Formula; Symmetry; System; Theory; Remark; Result; lab value
quartz (silicon(IV) oxide); P3₂21, trigonal; point defect Fe_Si, charge 0, spin 2, about C2 symmetry, nucleus: O with 1 Si at 1.62 Å and 1 Fe at 1.76 Å, 1.76 Å from the atom with the most spin, mean of 2 alike; r²SCAN on HSE06 geometries; in a test radical the isotropic part was over 25% off the all-electron value; "isotropic ¹⁷O hyperfine coupling a -18.9 MHz; axial ¹⁷O hyperfine coupling b (A∥ = a + 2b) -3.91 MHz"; -
a free-standing (-111) film of 5 cation layers cut from monoclinic (P21/c) Hf0.5Zr0.5O2; -; Hf and Zr in alternate planes, with 1 NH3 taken up on each face per 44 Å² cell; one-shot HSE06 on r²SCAN+rVV10 orbitals and geometries; not checked against measurements; "surface energy (mean of both faces, relative to the crystal and free NH3 at 0 K) 0.72 J/m2; energy relative to the bulk monoclinic (P21/c) phase and free NH3 at 0 K 197.1 meV per cation; energy change from the bare film (per NH3 taken up, negative if favorable) -0.999 eV"; -
gaseous Ir(MeCp)(CO)2⁻; -; doublet, anion of: dicarbonyl(methylcyclopentadienyl)iridium; ωB97X-D3(BJ); -; zero-point energy 3.420 eV; -
wz-GaN with a cation-site Gd concentration of 16.7%; -; (0001) film, +2% biaxial strain, one Ga₄₀Gd₈N₄₈ SQS; r²SCAN+rVV10; -; "effective coordination number of Ga 4.0; mean bond length of Ga 1.977 Å; effective coordination number of Gd 4.1; mean bond length of Gd 2.266 Å; effective coordination number of N 3.7; mean bond length of N 1.996 Å"; -
gas-phase oxidative addition of H₂O to MoCl₄ to form MoH(OH)Cl₄; -; -; ωB97X-D3(BJ); -; "reaction entropy at 298 K and 1 bar -161.0 J/(mol K); zero-point contribution to the reaction enthalpy 6.5 kJ/mol"; -
diamond cubic Si; Fd-3m; interstitial H next to interstitial O, charge +1, Cs symmetry, local vibrational mode: the 3rd highest of 4, shared by the defect's O and H; RPBE at r²SCAN's lattice; -; harmonic wavenumber (64-site cell, one k-point) 978 cm-1; -
amorphous In-Ga-Zn oxide (In:Ga:Zn = 2:2:1); -; "O atom (bonded to 3 In and 1 Zn; 2.71 Å from the defect) at interstitial H (charge -1; as H on metal; nearest metals In at 1.9 Å, In at 2.0 Å, In at 2.2 Å, Zn at 2.9 Å and Ga at 3.2 Å)"; LAK on r²SCAN geometries; "such values missed their lab check; a learned potential made the glass; usually not the lowest form at this charge"; quadrupole coupling C_Q of ¹⁷O -2.27 MHz; -
In at the coincidence-site interface joining Mo(001) to TiN(001); -; solute occupying the most compressed Mo site, one per 0.79 nm², surface cells matched 8:9, rotated by 45°, TiN strained -0.7% and -0.7%; r2SCAN meta-GGA; "not checked against measurements; an idealized interface, with no sites tried inside the TiN"; segregation energy from a substitutional site in bulk Mo (negative if bound) 0.16 eV; -
MoCl₄/Mo(111); -; -; optB88-vdW//rev-vdW-DF2; "the same calculation in rev-vdW-DF2 missed its lab check on binding energies; some starts fell apart, so it may be short-lived"; "harmonic free energy of adsorption at 10 Pa (200 °C) -4.23 eV; harmonic free energy of adsorption at 10 Pa (300 °C) -3.95 eV; harmonic free energy of adsorption at 10 Pa (400 °C) -3.66 eV"; -
N_O in amorphous In-Zn oxide (In:Zn = 5:1); -; mean across sites; r2SCAN meta-GGA; "a learned potential made the glass; not checked against measurements, and a related check on crystals missed; a single hole may be bound too weakly"; effective correlation energy U 0.27 eV; -
vacuum-separated HfO₂ (011) slab containing 8 cation planes and constructed from the non-centrosymmetric orthorhombic structure (space group Pca2_1); -; c is the polar axis, positive surface N-doped and negative surface F-doped, each on 1 of its O sites per 37 Å² cell; HSE06 on r²SCAN+rVV10 geometries; "this method missed its lab check; the k-mesh can miss a band edge"; "ionisation energy (from the bulk band edge, polarization's positive face) 7.17 eV; ionisation energy (from the bulk band edge, polarization's negative face) 7.32 eV"; -
aqueous-phase Si–Br bond breaking induced by the HF₂⁻ ion in SiH(SiH₃)₂–Br (model cluster for halogen-etched silicon); -; 1 M etchant, 3 more waters treated explicitly, associative channel; LC-ωPBE-D3(BJ)/SMD//B3LYP-D4; "this method missed its lab check; the change with temperature is unreliable"; log10 of the Eyring rate per bond in s⁻¹ (80 °C, 1 mol/L of etchant) 2.8; -
gas-phase reaction SiH2I2 + HF → SiHFI2 + H2; -; -; ωB97M-V//PBE0-D3(BJ); "not checked against measurements; the barrier from the reactants' complex may be much higher"; "activation enthalpy at 298 K (one step, from separated reactants) 128.4 kJ/mol; Gibbs energy of activation at 298 K and 1 bar (one step, from separated reactants) 167 kJ/mol; Gibbs energy of activation at 500 K and 1 bar (one step, from separated reactants) 194 kJ/mol; Gibbs energy of activation at 700 K and 1 bar (one step, from separated reactants) 221 kJ/mol"; -
β-trisilicon tetranitride; -; point defect Nᵢ, ground-state configuration in each charge state; HSE06 hybrid DFT; "the supercell may bias an open shell's anisotropy; not checked against measurements"; "transition level above the valence band top at a hydrostatic volume change of -1.5% (0/-1) 2.025 eV; transition level above the valence band top at a hydrostatic volume change of +1.5% (0/-1) 2.221 eV; transition level above the valence band top at -1% strain under uniaxial stress along [100] in the most favourable orientation (0/-1) 2.051 eV; transition level above the valence band top at +1% strain under uniaxial stress along [100] in the most favourable orientation (0/-1) 2.129 eV"; -
w-Al₀.₆₇Sc₀.₃₃N:(Ca,O) with Ca substituting 8.33% of cations and O substituting 8.33% of anions; -; fully relaxed, single Al₂₈Sc₁₆Ca₄N₄₄O₄ SQS, single domain; DFT-LDA; the same calculation in r2SCAN+rVV10 missed its lab check; "piezoelectric constant d33 35.3 pm/V; piezoelectric constant d31 -13.3 pm/V; piezoelectric constant d15 -3.6 pm/V; piezoelectric constant d33,f of a clamped film (along c) 15.06 pm/V"; -
L12 Zr₃Al; -; -; RPBE; -; lattice constant a 4.4136 Å; a = 4.392 Å (diffraction)
gas-phase reaction MoO2(iPr-amd)2 + NH3 → MoO2(NH2)(iPr-amd) + HiPr-amd; -; iPr-amd: N,N'-diisopropylacetamidinato; r²SCAN-D4//PBE0-D3(BJ); not checked against measurements; reaction enthalpy at 298 K 51.3 kJ/mol; -
gas-phase reaction Si(SiMe3)Cl3 → SiCl3 + SiMe3; -; -; r²SCAN-D4//PBE0-D3(BJ); -; bond dissociation enthalpy at 298 K 318.8 kJ/mol; -
encounter complex for gas-phase conversion of RhCl(PF₃)₂ and AlH(CH₃)₂ into RhH(PF₃)₂ and Al(CH₃)₂Cl by ligand exchange; -; S = 0; ωB97M-V//ωB97X-D3(BJ); not checked against measurements; enthalpy at 298 K relative to the separated reactants -164.4 kJ/mol; -
F-covered Cu(111) at a coverage of 13.7 F atoms/nm², starting from the clean surface; -; removal of one surface atom as CuF(g), surface unit cell of 0.66 nm²; r²SCAN+rVV10; "not checked against measurements; a rebuilt layer, which a real surface needn't reach; an upper bound"; removal energy (at the easiest site found, with any ligands taken from the surface) 4.03 eV; -
a 4-layer stack of InSe in AbbA BccB AbbA BaaB stacking; -; sites lettered from the bottom, anions in capitals; r²SCAN+rVV10; not checked against measurements; "valence band maximum relative to the vacuum above (at 0.11 of the way from Γ to K) -5.728 eV; share of the valence band maximum on layer 1 from the bottom 16 %; share of the valence band maximum on layer 2 from the bottom 36 %; share of the valence band maximum on layer 3 from the bottom 35 %; share of the valence band maximum on layer 4 from the bottom 14 %; conduction band minimum relative to the vacuum above (at Γ) -4.549 eV"; -
beta-carborundum; -; point defect Co_Si, each chemical potential set to the energy per atom of the pure element; r²SCAN with HSE06 band edges; not checked against measurements; "formation energy with Fermi level in mid gap 3.70 eV; most stable charge with Fermi level in mid gap 1 e"; -
gas-phase reaction AlMeCl2 + H2O → AlCl2(OH) + CH4; -; -; ωB97M-V//PBE0-D3(BJ); "not checked against measurements; the reactants first form a complex; the barrier from the reactants' complex may be much higher"; "activation enthalpy at 298 K (one step, from separated reactants) -9.4 kJ/mol; Gibbs energy of activation at 298 K and 1 bar (one step, from separated reactants) 35 kJ/mol; Gibbs energy of activation at 500 K and 1 bar (one step, from separated reactants) 65 kJ/mol; Gibbs energy of activation at 700 K and 1 bar (one step, from separated reactants) 95 kJ/mol"; -
isolated neutral He–Cl diatomic system; -; lowest state found, E_int/Vnn, with Vnn the nuclear repulsion energy; scalar-relativistic r²SCAN; not checked against measurements; "screening function (1.2 Å apart) 0.0147; screening function (1.3 Å apart) 0.0113; screening function (1.4 Å apart) 0.00864; screening function (1.5 Å apart) 0.00652; screening function (1.6 Å apart) 0.00488; screening function (1.8 Å apart) 0.00266"; -